DFT results

compound, space group, case, measured, theory, remark, calculated smallest direct gap [eV]
lanthanum(III) sulfide (La2S3), R-3, -, "La2S3 (γ, Th3P4-defect structure, I-43d): optical gap = 2.8 eV", DFT-r2SCAN, -, 3.037
Cs2GeF2Cl4, I4/mmm, +1% biaxial strain in the (001) plane, -, DD-PBE0, -, 6.847
Sr2PtSe, R-3m, -, -, HSE12s, -, 1.827
Sr3Al2As3P, C2, +2.4% uniaxial strain along [100], -, DFT-r2SCAN, -, 1.547
SrLaAuS3, Cmcm, on the lattice of SrYAuS3, -, DFT (LDA), -, 1.433
RbKAlF5, Pmmm, +4.5% shear strain between [010] and [100], -, AM05, -, 6.662
ordered GaP0.4Sb0.6, Imm2, -, "GaP0.4Sb0.6 (alloy, zinc blende, F-43m): band gap = 1.04 eV (film, 300 K, spectroscopic ellipsometry)", PBEsol+D3(BJ), doubtful: the gap is so narrow that the bands may be crossed or inverted, 0.054
In2Al2PAs3, R3m, +2.25% shear strain between [1-100] and [11-20], -, DFT-r2SCAN, -, 1.122
Cs2K2Mg4SbP3, I4mm, on the lattice of Cs2K2Mg4SbAs3, -, MS2, -, 1.605
ordered Sn0.125Ge0.125Si0.75, Pmm2, +4.5% shear strain between [010] and [001], -, PBE0, -, 1.429
Cs3TlF4, R3m, -2% biaxial strain in the (0001) plane, -, TM, -, 4.472
AgInSTe, I212121, -, -, evGW@r2SCAN, -, 1.060